DFT results

orthorhombic K2BC3N3 (#43), (010) facet, 13.3 Å thick film / r2SCAN / E_vac − E_VBM 3.9 eV
orthorhombic MgPb4S4Se (#44), (100) facet, 8.1 Å thick film / r2SCAN / E_vac − E_VBM 4.7 eV
In3Ga3SSe5, Zn_Ga (next to 1 In, 2 S and 1 Se) in a sheet, 1 out of 9 / PBEsol / E_vac − E_VBM 5.7 eV
cubic CaMnF6 (#225), (001) facet, 8.1 Å thick film / PBEsol / E_vac − E_VBM 8.1 eV
ZrS2 (R-3m), sheet, 2 layers / vdW-DF3-opt1 / E_vac − E_VBM 6.5 eV; vs measured: ZrS2 (P-3m1): ionisation energy 6.9 eV (single crystal, (001) face, photoemission threshold)
CaLa2ThN4 (I4/mmm), (100) surface, 12.8 Å film / r2SCAN / E_vac − E_VBM 2.8 eV
monoclinic Ba2CaAg2S4 (#12), (010) facet, 8.1 Å thick film / HSE06 / E_vac − E_VBM 4.4 eV
orthorhombic SrAg2GeS4 (#31), (110) facet, 10.6 Å thick film / HSEsol / E_vac − E_VBM 5.7 eV
monoclinic GaAlSSe2 (#9), (010) facet, 11.5 Å thick film / HSE06 / E_vac − E_VBM 6.6 eV
SrGe2I6, neutral v_I (next to 1 Ge and 2 Sr) in a sheet, 27-atom supercell / PBEsol (remark: doubtful) / E_vac − E_VBM 4.6 eV
hexagonal SrHOBr (#186), (11-20) facet, 8.3 Å thick film / HSE06 / E_vac − E_VBM 7.0 eV
monoclinic InGaTe3 (#14), (010) facet, 8.1 Å thick film / PBEsol / E_vac − E_VBM 5.2 eV
orthorhombic GeO2 (#33), (100) facet, 5.2 Å thick film / r²SCAN+D3(BJ) / E_vac − E_VBM 8.5 eV
tetragonal LaZnPO (#129), (100) facet, 6.0 Å thick film / PBEsol / E_vac − E_VBM 3.8 eV
orthorhombic ordered InP0.25As0.75 (#31), (100) facet, 8.5 Å thick film / HISS / E_vac − E_VBM 5.6 eV
half-Heusler LiMgN, (110) facet, 5.3 Å thick film / LDA / E_vac − E_VBM 4.2 eV
BaZrN2, thin film exposing the (100) face, roughly 10 Å in thickness, outermost Ba sites occupied by Ca / r2SCAN / E_vac − E_VBM 3.3 eV
MgCdZn4O6, thin film exposing the (100) face, ~13 Å thick ({001} of the parent tetragonal lattice), outermost Zn replaced by Sn / PBEsol / E_vac − E_VBM 5.1 eV
monoclinic LiTiSi2O6 (#15), (110) facet, 12.6 Å thick film / r²SCAN+D3(BJ) / E_vac − E_VBM 3.9 eV
trigonal Zr2TiSe6 (#162), free-standing 2D crystal, 1L nanosheet / HSE06+D3 / E_vac − E_VBM 5.9 eV
alpha-V2O5 (Pmmn), (100) surface, 8.8 Å film / r²SCAN+D3(BJ) / E_vac − E_VBM 7.4 eV
trigonal YInSnBr6 (#149), (11-20) facet, 14.8 Å thick film / SOGGA / E_vac − E_VBM 5.9 eV
orthorhombic CoTeO3 (#62), (001) facet, 7.9 Å thick film / HSE06 (remark: not the ground state) / E_vac − E_VBM 6.6 eV
trigonal RbGaSbH (#156), (11-20) facet, 6.5 Å thick film / N12 / E_vac − E_VBM 3.4 eV
monoclinic Na2ZnPH (#11), (100) facet, 17.9 Å thick film / PBEsol+D3(BJ) / E_vac − E_VBM 2.3 eV
orthorhombic In4GaAs2Sb3 (#44), (100) facet, 8.9 Å thick film / SCAN+rVV10 / E_vac − E_VBM 4.7 eV
monoclinic SbSeO (#5), free-standing 2D crystal, 1L nanosheet / HLE17 / E_vac − E_VBM 6.4 eV
CdZn4Se2Te3 (Cm), (010) surface, 6.3 Å film / r2SCAN / E_vac − E_VBM 5.6 eV
monoclinic EuSnF7 (#4), (001) facet, 8.1 Å thick film / HSE06 / E_vac − E_VBM 12.0 eV
In3Ga2P2Sb3 (R3m), (11-20) surface, 4.3 Å film / LDA / E_vac − E_VBM 5.2 eV
monoclinic Sr3Cr2O8 (#5), (100) facet, 4.3 Å thick film / HSE06 / E_vac − E_VBM 4.5 eV
trigonal Cs2PbCl6 (#164), (10-10) facet, 6.3 Å thick film / LDA / E_vac − E_VBM 6.3 eV